Computed values

With r²SCAN, we obtain for NiTbGe3 (#65) an unscreened plasma energy ħω_pl of 4.2 eV, a vF,rms of 0.70 ×10⁶ m/s, an electronic density of states N(EF) for both spin directions of 0.24 per eV per atom, a total e–ph coupling constant of 0.44, an electron-phonon coupling parameter for transport of 0.44 and a phonon energy at which the cumulative transport electron-phonon coupling reaches half its total of 13 meV.
With r²SCAN, we obtain for AlCu7 (#225) an unscreened plasma energy ħω_pl of 7.9 eV, a vF,rms of 1.01 ×10⁶ m/s, an electronic density of states N(EF) for both spin directions of 0.27 per eV per atom, a total e–ph coupling constant of 0.18, an electron-phonon coupling parameter for transport of 0.20 and a phonon energy at which the cumulative transport electron-phonon coupling reaches half its total of 18 meV.
Calculations on CuPdSrGe2 (#119) with r²SCAN yield an unscreened plasma energy ħω_pl of 5.5 eV, a vF,rms of 0.68 ×10⁶ m/s, a logarithmic average phonon frequency ω_log of 10 meV, an Allen–Dynes root-mean-square phonon frequency ω2 of 14 meV, a λ⟨ω²⟩ of 120 meV² and an energy below which phonons contribute 50% of the EPC constant λ of 8.9 meV.
With r²SCAN, we obtain for PtPdBaSb2 (#139) a Drude plasma frequency in the a direction of 4.2 eV and a plasma energy along the c axis of 2.5 eV.
With r²SCAN, we obtain for ZnIrRhHf (#216) an unscreened plasma energy ħω_pl of 2.7 eV, a vF,rms of 0.66 ×10⁶ m/s, an electronic density of states N(EF) for both spin directions of 0.10 per eV per atom, a total e–ph coupling constant of 0.06, an electron-phonon coupling parameter for transport of 0.06 and a phonon energy at which the cumulative transport electron-phonon coupling reaches half its total of 14 meV.
With r²SCAN, we obtain for ZnPd6Nb (#123) an unscreened plasma energy ħω_pl of 3.4 eV, a vF,rms of 0.42 ×10⁶ m/s, an electronic density of states N(EF) for both spin directions of 0.39 per eV per atom, a total e–ph coupling constant of 0.20, an electron-phonon coupling parameter for transport of 0.20 and a phonon energy at which the cumulative transport electron-phonon coupling reaches half its total of 15 meV.
With PBEsol + spin-orbit coupling, we obtain for alpha-Ta an unscreened plasma energy ħω_pl of 8.9 eV, a vF,rms of 0.64 ×10⁶ m/s, an electronic density of states N(EF) for both spin directions of 1.30 per eV per atom, a total e–ph coupling constant of 0.95, an electron-phonon coupling parameter for transport of 0.91 and a phonon energy at which the cumulative transport electron-phonon coupling reaches half its total of 13 meV. Experimentally, Ta (Im-3m) has a plasma energy of 7.2 eV (295 K, Drude fit) and an electron–phonon coupling constant of 0.65 (by McMillan's formula, from Tc and Debye temperature, mu* = 0.13).
Calculations on GaNi2Mg3 (#227) with r²SCAN yield an unscreened plasma energy ħω_pl of 4.3 eV, a vF,rms of 0.53 ×10⁶ m/s, a logarithmic average phonon frequency ω_log of 20 meV, an Allen–Dynes root-mean-square phonon frequency ω2 of 23 meV, a λ⟨ω²⟩ of 98 meV² and an energy below which phonons contribute 50% of the EPC constant λ of 20 meV.
Calculations on Sn3PdRh2Y3 (#189) with r²SCAN yield a Drude plasma frequency in the a direction of 2.6 eV and a plasma energy along the c axis of 4.9 eV.
With r²SCAN, we obtain for Cu4Zr3Si2 (#189) a Drude plasma frequency in the a direction of 2.1 eV and a plasma energy along the c axis of 2.3 eV.
With r²SCAN, we obtain for RuNiCaB2 (#119) an unscreened plasma energy ħω_pl of 2.0 eV, a vF,rms of 0.39 ×10⁶ m/s, a logarithmic average phonon frequency ω_log of 24 meV, an Allen–Dynes root-mean-square phonon frequency ω2 of 36 meV, a λ⟨ω²⟩ of 230 meV² and an energy below which phonons contribute 50% of the EPC constant λ of 23 meV.
Calculations on Ga5Ni2La (#71) with r²SCAN yield an unscreened plasma energy ħω_pl of 5.0 eV, a vF,rms of 0.72 ×10⁶ m/s, an electronic density of states N(EF) for both spin directions of 0.31 per eV per atom, a total e–ph coupling constant of 0.35, an electron-phonon coupling parameter for transport of 0.35 and a phonon energy at which the cumulative transport electron-phonon coupling reaches half its total of 13 meV.